When Li4Mn3Ti5O16 [P1] is calculated with r²SCAN+U, the theoretical density is 3.82 g/cm³ and the decomposition energy (negative if stable) is 22 meV per atom.

We ran r²SCAN+rVV10 on HgCdTeS [R3m] and found that its magnetic moment per atom is 0.00 Bohr magnetons per atom.

When SrV<sub>2</sub>(AsO<sub>4</sub>)<sub>2</sub>F<sub>2</sub> [#1] is calculated with r²SCAN+U, the atomic volume is 13.2 Å³ per atom.

When Ru<sub>2</sub>Si [#62] is calculated with r2SCAN meta-GGA, the bulk elastic modulus is 281 GPa.

When Mg<sub>9</sub>Ag<sub>11</sub>In<sub>4</sub> [#65] is calculated with r2SCAN meta-GGA, the atomic volume is 19.1 Å³ per atom.

When Sr3Ga2P4 [C2/c] is calculated with HSE06 hybrid DFT, the calculated min. direct gap is 1.88 eV and the calculated E<sub>g</sub> (with SOC) is 1.78 eV.

We ran r2SCAN meta-GGA on rock salt zirconium(IV) carbide and found that its r2SCAN plasma frequency is 3.22 eV, its ρ(300 K) for 8 nm × 8 nm wire from r2SCAN is 46.4 μΩ·cm, its phonon-limited resistivity at 77 K from the Ziman formula (r2SCAN) is 0.92 μΩ·cm, its electron transport lifetime τ<sub>tr</sub> at 300 K (Drude model, r2SCAN) is 25.9 fs, its r2SCAN phonon-limited TCR at 300 K is 0.504 % per K and its maximum-to-minimum directional resistivity ratio from the r²SCAN functional is 1.00.

When ilmenite CdTiO3 [R-3] is calculated with r²SCAN+rVV10, the max. principal κ<sub>L</sub> (300 K, BTE, r2SCAN) is 7.04 W m-1 K-1.

When β-potassium silyl is calculated with r²SCAN+rVV10, the theoretical density is 1.51 g/cm³, the decomposition energy (negative if stable) is 43 meV per atom and the cohesive energy is 2.75 eV atom⁻¹.

We ran HSE06, on the structure from r²SCAN+U on YMoO<sub>3</sub> [#62] and found that its ion-clamped dielectric constant is 5.25.

We ran r²SCAN+rVV10 on the (010) surface of NbICl3 [Immm] and found that its E<sub>surf</sub> is 0.13 J/m2.

When In2AlBi3 [I-4m2] is calculated with r²SCAN+rVV10, the shear elastic modulus is 19 GPa and the Young's modulus of elasticity is 50 GPa.

We ran r2SCAN meta-GGA on lead borophosphate [#152] and found that its magnetic moment per atom is 0.00 Bohr magnetons per atom.

When the (411) face of Y<sub>12</sub>Ni<sub>6</sub>Pb [#204] is calculated with r2SCAN meta-GGA, the E<sub>surf</sub> is 1.24 J/m2.

We ran r2SCAN meta-GGA on LaHgAl [#12] and found that its magnetic moment per atom is 0.00 Bohr magnetons per atom.

We ran r²SCAN+rVV10 on LaRhSi [#198] and found that its magnetic moment per atom is 0.00 Bohr magnetons per atom.

We ran HSE06 hybrid DFT on Ag<sub>2</sub>MgSiSe<sub>4</sub> [#121] and found that its calculated min. direct gap is 1.83 eV.

Measurements on TiP (P63/mmc) find a density of 4.08 g/cm³ (crystal or theoretical maximum density). When titanium(III) phosphide [#225] is calculated with r2SCAN meta-GGA, the theoretical density is 4.23 g/cm³, the decomposition energy (negative if stable) is 97 meV per atom, the cohesive energy is 5.25 eV atom⁻¹ and the density of states at the Fermi level is 0.63 per eV per atom.

We ran r²SCAN+rVV10 on the (132) face of ordered Mg<sub>0.2</sub>Hg<sub>0.8</sub>S [#82] and found that its E<sub>surf</sub> is 0.45 J/m2.

We ran r2SCAN meta-GGA on Cu<sub>2</sub>ZnSiTe<sub>2</sub>S<sub>2</sub> [#1] and found that its shear elastic modulus is 33 GPa and its Young's modulus of elasticity is 84 GPa.

When ZnAlAsSe [#31] (bands: hse06, direction: fastest, kelvin: 300, field: 100, length: 50) is calculated with ensemble Monte Carlo (on r²SCAN's valleys corrected by HSE06), the peak electron drift velocity is 1.12 10⁷ cm/s, the electric field to reach 90% of the maximum electron drift velocity is 14 kV/cm, the electron drift velocity reduction from E<sub>peak</sub> to 2E_peak is 9 %, the electron v<sub>d</sub> (100 kV/cm) is 1.08 10⁷ cm/s, the mean electron energy ⟨E⟩ (F = 100 kV/cm) is 0.355 eV and the transient electron drift velocity averaged over the initial 50 nm at 100 kV/cm is 2.20 10⁷ cm/s.

In the lab, P2O5 (Fdd2) shows a size of the birefringence of 0.044 (orthorhombic (metastable)) and a refractive index of 1.589 (O-form, orthorhombic, at 589 nm, greatest principal value). We ran an independent-particle absorption spectrum (r²SCAN, shifted to HSE06's gap) on P2O5 [Fdd2] and found that its calculated optical absorption edge minus bandgap is 0.38 eV, its optical birefringence at 589 nm is 0.048 and its refractive index at 589 nm is 1.58.

Measurements on Ca2SnO4 (Pbam) find a volume of 13.02 Å³/atom (diffraction). We ran r²SCANh on dicalcium stannate [#55] and found that its atomic volume is 12.9 Å³ per atom.

We ran HSE06 hybrid DFT on CuZn2AlSe4 [I-42m] and found that its calculated bandgap is 2.30 eV.

We ran r2SCAN meta-GGA on Ba<sub>4</sub>Ir<sub>3</sub>C<sub>5</sub> [#12] and found that its atomic volume is 21.4 Å³ per atom.

When Mg4ZnSe5 [R3m] is calculated with derived from AMSET without the carriers' screening of phonons (r²SCAN's bands fitted to HSE06's, with spin-orbit coupling), and from the phonons' Boltzmann equation (r²SCAN+rVV10), the maximum n-type thermoelectric figure of merit at 600 K (κ<sub>L</sub> scaled from 300 K) is 0.0248.

When SmMn<sub>6</sub>Ge<sub>6</sub> [#191] is calculated with r2SCAN meta-GGA, the heat of formation is -0.27 eV atom⁻¹.

We ran r2SCAN meta-GGA on V<sub>8</sub>Be [#139] and found that its atomic volume is 12.8 Å³ per atom.

When AlGeTe<sub>3</sub> [#148] (temperature: 300) is calculated with Boltzmann equation in r²SCAN+rVV10, the average κ<sub>L</sub> at 300 K (BTE, r2SCAN) is 3.83 W m-1 K-1, the minimum over directions of the lattice thermal conductivity κ<sub>l</sub> at 300 K from r2SCAN Boltzmann transport is 1.13 W m-1 K-1, the ratio of maximum to minimum directional lattice thermal conductivity at 300 K from the Boltzmann transport equation with the r2SCAN functional is 4.56, the mean relative phonon linewidth at 300 K (r2SCAN) is 2.2 % and the proportion of κ<sub>L</sub> due to wave-like phonon tunnelling at 300 K (Boltzmann equation, r2SCAN) is 3.21 %.

When CuIn<sub>2</sub>AsTe<sub>2</sub> [#119] is calculated with r2SCAN meta-GGA, the theoretical density is 5.80 g/cm³, the decomposition energy (negative if stable) is 2 meV per atom and the cohesive energy is 3.06 eV atom⁻¹.

We ran r²SCAN+rVV10 on the (001) face of LiTiO<sub>2</sub> [#141] and found that its E<sub>surf</sub> is 1.21 J/m2.

When Co<sub>6</sub>InGa<sub>5</sub> [#164] is calculated with r2SCAN meta-GGA, the maximum local moment m<sub>max</sub> is 0.89 μ_B, the μ_0M_s is 0.00 T and the Fermi-level spin polarization magnitude is 0.00 %.